- stannous oxide (SnO), sheet, in-plane εxx = εyy = +0.5%: PET-OMAD-S (machine-learned potential) (remark: doubtful: it relaxed to a cell whose proportions differ from the given one's by over 8%) lowest optical phonon frequency at Γ (imaginary shown as negative) 95.05 cm-1
- Sr2ZrTiO6 (space group #123): DFT (LDA) volume 12.7 A^3/atom
- NbWS2Se2 (space group #156): DFT (LDA) E_form -0.92 eV/atom
- HfSn2GeO8 (space group #47), (100) biaxial strain, ε = +0.8%: DFT (PBEsol) longest Ge bond length in the first coordination shell 1.980 Å, strain along the (100) plane normal -0.521 %
- ScGeGaTe4, sheet, at the lattice parameters of ScGeSbTe4: DFT (r2SCAN) work function Φ 5.43 eV
- tetragonal BaFe2As2 (space group I4/mmm), -0.8% uniaxial strain along [001]: DFT (PBEsol) mean transverse normal strain 0.239 %
- TiV (space group #221): DFT (PBE) (remark: doubtful) volume 15.2 A^3/atom
- Ga2ScAlO6 (space group #146), 100% unlike-species pairs, R3 ordering: DFT (PBEsol) unit-cell parameter a 5.023 Å, c 13.59 Å, volumetric mass density 5.156 g/cm³, mean nearest-neighbour (NN) spacing 1.926 Å
- ZrRuNiSi2 (space group #119): DFT (PBE) elastic modulus C33 315.3 GPa, elastic modulus C44 89.68 GPa, direction-averaged Drude plasma frequency 4.458 eV, ab-plane unscreened plasma frequency 3.841 eV, c-axis Drude plasma frequency 5.487 eV, product of resistivity and electron mean free path, averaged over directions 12.61 10⁻¹⁶ Ω m²
- Ca2CdSnCl8 (space group P4mm), at 3 GPa: PBE+D3(BJ) computed band-gap energy 1.66 eV
- ThGeSe (space group #139), uniaxially strained by +2.4% along [100]: PET-OMat-S (machine-learned potential) strain energy per atom 5.770 meV/atom, uniaxial stress (tension positive) 3.123 GPa
- Ge5SiP6, sheet, +4.8% biaxial strain in its plane: HSE06+D3(BJ) computed direct band gap 2.021 eV
- delafossite cuprous aluminate (space group #166): revPBE volume 10.6 A^3/atom [measured: volume 10.04 Å³/atom (diffraction)]
- Mg2CdZnSe4 (space group C2/m): DFT (PBE) volume 21.7 A^3/atom
- LiCoF4 (space group P21/c), spins alternating (001) planes: PBE+U net magnetic moment μ 0.00 μ_B/atom
- CuCdVF6 (space group P-31c): PBE+U largest local magnetic moment (spin contribution) 1.990 μ_B